DFT results

compound & space group & case & lab value & theory & result \\
\hline
C8 Cs1 & P6/mmm, no. 191 & (10-10)-oriented surface, thickness t = 17.2 Å & bulk C8 Cs1 (phase not stated): band gap 0 eV (a metal, no gap) & PW91 & computed bandgap 0.00 eV \\
thortveitite (Sc2Si2O7) & C2/m & (110) surface, 10.2 Å film & - & GGA-PBE & EA 3.11 eV \\
Cl1 F1 Ti1 & P63/mmc, no. 194 & (11-20)-oriented surface, thickness t = 4.0 Å & - & GGA-PBEsol & density of states within about 0.2 eV of the Fermi energy 0.952 states/eV per atom; spin polarisation in the vicinity of the Fermi level 90.93 %; largest local magnetic moment (spin contribution) 1.307 μB \\
O3 Y2 & R-3c, no. 167 & (0001)-oriented surface, thickness t = 10.0 Å & O3 Y2 (cubic, Ia-3): mean surface energy 1.66 J/m² (surface enthalpy) & GGA-PBE & γ_surf 1.36 J/m2 \\
SnSi6C7 & R3m & B substituting for C (site 2 of 7), 4.76% B & - & r²SCAN & unit cell dimension a 3.144 Å; unit-cell parameter c 54.72 Å; average nearest-neighbor distance at the 4-coordinate dopant site 2.043 Å; relative change in mean atomic volume 0.530 % \\
C1 Nb2 & Pnma, no. 62 & N atom occupying a C lattice site, 1/8 substitution & - & PET-MAD-S 1.6 (machine-learned potential) & substitution energy -1.20 eV \\
Ca1 Si1 Sr1 & Pnma, no. 62 & - & volume 30.63 Å³/atom (diffraction) & GGA-PBEsol & volume 29.3 Å3/atom \\
pyrite-type HAlO2 & - & (0 0 1)-oriented surface, thickness t = 7.1 Å & - & GGA-PBEsol & EA 2.87 eV \\
Bi4 Se1 Te2 & R-3m, no. 166 & (11-20)-oriented surface, thickness t = 8.8 Å & - & GGA-PBEsol & work function Φ 4.06 eV \\
K2 Se3 & Cc, no. 9 & neutral vacant Se site (5-fold site), 30 atoms per supercell & - & HSE06@PBE & computed maximum gap around the Fermi energy 1.461 eV; computed E_LUMO − E_HOMO 1.461 eV \\
Bi2 S1 Se2 Sn1 & Imm2, no. 44 & - & - & GGA-PBEsol & density of states within about 0.4 eV of the Fermi energy 0.460 states/eV per atom \\
ordered AlP0.5As0.25Sb0.25 & R3m, no. 160 & (11-20)-oriented surface, thickness t = 10.0 Å & - & revPBE+D3(BJ) & E_vac − E_VBM 4.89 eV \\
Cd1 O2 Pd1 & Pmna, no. 53 & - & - & GGA-PBE & bulk modulus B_0 125 GPa \\
TaNbW2 & P2/m & - & - & PET-MAD-S 1.6 (machine-learned potential) & G_H 71.77 GPa; Hill Young's modulus E_H 190.5 GPa \\
B2 YRh & Pm-3m, no. 221 & (1 1 0)-oriented surface, thickness t = 19.1 Å & - & GGA-PBEsol & γ_surf 1.42 J/m2 \\
rock-salt SnTe & Fm-3m & neutral Te vacancy, 32-atom cell & - & GGA-PBEsol & mean radial displacement of the defect's first coordination shell (positive outward) -0.181 Å; largest displacement of a host atom 0.607 Å \\